crystal, space group, case, method, remark, result, expt.
YMnIrGe2, F222, -, PBEsol, -, density of states N(E) averaged over approximately EF ± 0.4 eV 0.716 states/eV per atom; degree of spin polarisation around EF -30.11 %; maximum zone-centre vibrational frequency of the computational cell 293.5 cm-1; highest spin magnetic moment among all atomic sites 2.614 Bohr magnetons, -
CaZnP, "C2/m, No. 12", +3% [010] uniaxial strain, HSE12s, without LO-TO splitting, maximum zone-center phonon frequency (no LO-TO splitting) 286 cm-1, -
Ba₂Ca₄HfO₈, "I4/mmm, No. 139", -, r2SCAN, -, E_f -3.1 eV/atom, -
tantalum diselenide, "P6₃/mmc, No. 194", -, PET-OMAD-S (machine-learned potential), -, V/N 24 Å³/atom, volume 21.58 Å³/atom (diffraction)
Sr₂BN₂I, "R3̄m, No. 166", -, r2SCAN, -, theoretical density 4.016 g cm⁻³; average distance from each atom to its closest neighbor 2.100 Å; cell length a 4.184 Å; c 27.89 Å; average of the 6 shortest interatomic distances from the I site 3.484 Å, Sr2BN2I (monoclinic): density 3.936 g/cm³ (calculated from X-ray cell)
Ga₃Al₃P₄Bi₂, "Pmm2, No. 25", -, DD-RSH-CAM, -, calculated direct band gap 0.793 eV, -
AuCu₂SbS₄, "I4̄2m, No. 121", +1% [001] uniaxial strain, r2SCAN+SOC, -, calculated VBM–CBM gap 0.0 eV, -
ZnN₆, "C2, No. 5", (001) in-plane biaxial strain of -0.8%, r2SCAN, doubtful: two programs disagree under PBEsol, c 7.229 Å; minimum first-shell coordination distance d_min of N 1.133 Å, -
stannite Ag₂CdGeSe₄, "I4̄2m, No. 121", -, r2SCAN, without LO-TO splitting, maximum zone-center phonon frequency (no LO-TO splitting) 267 cm-1, -
tantalum digermanide, "P6₂22, No. 180", -, PBEsol, -, density of states N(E) averaged over approximately EF ± 0.2 eV 0.384 states/eV per atom, -
Pt₄SiGe₃, "Pmm2, No. 25", constrained to the Sn₄SiGe₃ lattice, LDA, -, calculated VBM–CBM gap 0.0 eV, -
LiFeZrSnO₆, "R3, No. 146", -, HSE06, not the ground state, E_f -2.2 eV/atom, -